DFT results

Within Stillinger-Weber (force field), CdHg4S4Te (space group No. 160) is found to have an isotropic shear modulus μ (Hill approximation) of 22.65 GPa, a VRH-averaged elastic modulus E of 60.43 GPa, an elastic stiffness coefficient c11 of 90.74 GPa, an elastic stiffness coefficient c12 of 45.79 GPa, an elastic stiffness coefficient c13 of 43.42 GPa and an elastic stiffness coefficient c33 of 99.56 GPa.

MgY2GeS6 (space group No. 187) was studied in PET-MAD-S 1.6 (machine-learned potential), where its bulk modulus B_0 equals 63 GPa.

NbMoS4 (space group No. 187) (+1% [1-100] uniaxial strain) was studied in DFT-r2SCAN, where its electronic density of states near the Fermi level (within about 0.2 eV) equals 0.420 states/eV per atom.

hexagonal WSi2 (space group P6222) (-3.6% biaxial strain in the (0001) plane, other dimensions held) was studied in DFT-HSE06, where its calculated band gap E_g equals 0.62 eV. Experiment gives WSi2 (hexagonal, P6222) a band gap of 0.4 eV (film, thermal gap from intrinsic region above 800 K, metastable phase, sheet resistivity vs temperature).

Within DFT-PBEsol, Ga5AlN6 (space group No. 8) is found to have a calculated E_g^dir of 2.103 eV.

MgZnSe2 (space group No. 160) was studied in PET-OMat-S (machine-learned potential), where its bulk modulus B_0 equals 49 GPa.

L12 FeNi3 (space group Pm-3m) (+1% uniaxial strain along [111]) was studied in MACE-MPA-0 (machine-learned potential), where its V/N equals 11.2 Å3/atom. In the lab, unstrained FeNi3 (Pm-3m) shows a volume of 11.14 Å³/atom (diffraction).

Within r2SCAN+D3(BJ), In3GaSe3S (space group No. 156) (shear strain of +4.5% between the [1-100] and [0001] directions) is found to have a calculated band gap E_g of 0.92 eV.

Within DFT-r2SCAN, W3Mo5N8 (space group No. 12) is found to have a formation energy of -0.41 eV atom⁻¹.

Ag2NiSn (space group No. 225) was studied in DFT (LDA), where its electronic density of states near the Fermi level (within about 0.2 eV) equals 0.497 states/eV per atom, its mean magnitude of the group velocity on the Fermi surface equals 6.480 10⁵ m/s, its elastic stiffness coefficient c11 equals 113.2 GPa, its elastic stiffness coefficient c12 equals 138.4 GPa and its elastic stiffness coefficient c44 equals 54.32 GPa.

Within DFT-PBEsol, TaZrCN (space group No. 160) is found to have a V/N of 11.5 Å3/atom.

Within PBE+D3, Sn9Si7 (space group Cmm2) (remark: doubtful: the gap is so narrow that the bands may be crossed or inverted) is found to have a calculated band gap E_g of 0.12 eV.

TiMo2 (space group No. 139) was studied in DFT-PBE, where its bulk modulus B_0 equals 195 GPa.

Sr2NiIn2O6 (space group No. 64) was studied in PBE+U, where its maximum local spin moment equals 1.670 μ_B.

InB3N2P2 (space group No. 156) was studied in PBE+D3(BJ), where its calculated density equals 4.040 g/cm^3, its average nearest-neighbour interatomic distance equals 1.869 angstrom, its unit-cell parameter a equals 2.643 angstrom, its c-axis length equals 16.12 angstrom and its mean In-site bond distance (CN = 6) equals 2.643 angstrom.

Within DFT-PBE, Ge3N2P2 (space group No. 6) (+2% isotropic strain within the (001) plane) is found to have a unit-cell parameter a of 8.046 angstrom, a b of 3.338 angstrom, a c-axis length of 9.107 angstrom, a calculated density of 4.355 g/cm^3, an average nearest-neighbour interatomic distance of 2.045 angstrom and a minimum first-shell distance around P of 2.269 angstrom.

Within DFT-PBEsol, InSbSTe2 (space group R3m) (on the lattice of BiSbSTe2) is found to have an average nearest-neighbour interatomic distance of 2.917 angstrom and a mean In-site bond distance (CN = 6) of 2.938 angstrom.

Within PET-MAD-S 1.6 (machine-learned potential), BeNi (space group No. 221) (-1.6% isotropic strain within the (001) plane) (remark: without LO-TO splitting) is found to have an ω_max(Γ) of 512 1/cm.

MnCoPt3Ni3 (space group No. 115) (-0.75% isotropic strain within the (001) plane) was studied in DFT (LDA), where its V/N equals 12.0 Å3/atom.

Within rev-vdW-DF2, Pt3S2Se4 (space group No. 12) (-0.8% [010] uniaxial strain) is found to have an electronic density of states near the Fermi level (within about 0.2 eV) of 0.159 states/eV per atom, an E_strain of 0.499 meV/atom and an applied uniaxial stress (σ > 0 for tension) of -0.996 GPa.

Within DFT-PBE, FeCoPtNi (space group No. 47) (-0.8% [001] uniaxial strain) is found to have an electronic density of states near the Fermi level (within about 0.2 eV) of 0.684 states/eV per atom, a spin polarization ratio near the Fermi energy of -41.07 % and a maximum local spin moment of 2.886 μ_B.

Pb3Si3N8 (space group No. 6) (fixed Ge3Si3N8 cell) was studied in DFT-HSE06, where its calculated band gap E_g equals 1.78 eV.

Within PET-OMat-S (machine-learned potential), AuPdNi2 (space group No. 119) is found to have an isotropic shear modulus μ (Hill approximation) of 32.40 GPa, a VRH-averaged elastic modulus E of 91.41 GPa, an elastic stiffness coefficient c11 of 183.7 GPa, an elastic stiffness coefficient c12 of 177.0 GPa, an elastic stiffness coefficient c13 of 146.2 GPa and an elastic stiffness coefficient c33 of 230.0 GPa.

Sn2PbSeTe2 (space group No. 156) was studied in SevenNet-0 (machine-learned potential) (remark: without LO-TO splitting), where its ω_max(Γ) equals 152 1/cm.

Cr4C3N (space group No. 221) (fixed Nb4C3N cell) was studied in DFT (LDA), where its electronic density of states near the Fermi level (within about 0.2 eV) equals 0.583 states/eV per atom, its spin polarization ratio near the Fermi energy equals 47.48 % and its maximum local spin moment equals 2.094 μ_B.

Within DFT (LDA), CuSe (space group P4/nmm) is found to have a V/N of 17.9 Å3/atom. Experiment gives CuSe (P63/mmc) a volume of 19.31 Å³/atom (diffraction).

NaCrAsO4 (space group No. 2) was studied in PBE+U, where its formation energy equals -1.94 eV atom⁻¹.

Within LAK, NiAs-type CuSn (space group P63/mmc) is found to have a V/N of 19.8 Å3/atom. In experiments on it, the volume is 19.33 Å³/atom (diffraction).

Zr2CN (space group No. 12) (-0.8% [010] uniaxial strain) was studied in revPBE, where its electronic density of states near the Fermi level (within about 0.4 eV) equals 0.281 states/eV per atom.

Pt3NiSi4 (space group No. 36) was studied in SevenNet-0 (machine-learned potential), where its min. optical phonon freq. at Γ (imag. as negative) equals 39.27 1/cm.

Within DFT-r2SCAN, RuO2 (space group P42/mnm) (+1% uniaxial strain along [001]) is found to have a min. optical phonon freq. at Γ (imag. as negative) of 187.1 1/cm.

TiN (space group Fm-3m) (on the lattice of HfN) was studied in MACE-MPA-0 (machine-learned potential), where its isotropic shear modulus μ (Hill approximation) equals 82.73 GPa, its VRH-averaged elastic modulus E equals 201.1 GPa, its elastic stiffness coefficient c11 equals 188.3 GPa, its elastic stiffness coefficient c12 equals 82.45 GPa, its elastic stiffness coefficient c44 equals 111.6 GPa and its Poisson's ratio ν_H in the Hill approximation equals 0.215. In experiments on unstrained TiN (Fm-3m), the shear modulus is 173 GPa (Brillouin scattering) and the Young's modulus is 440 GPa. In experiments on unstrained TiN (cubic, Fm-3m), the C11 is 625 GPa, the C12 is 165 GPa, the C44 is 163 GPa and the Poisson's ratio is 0.19.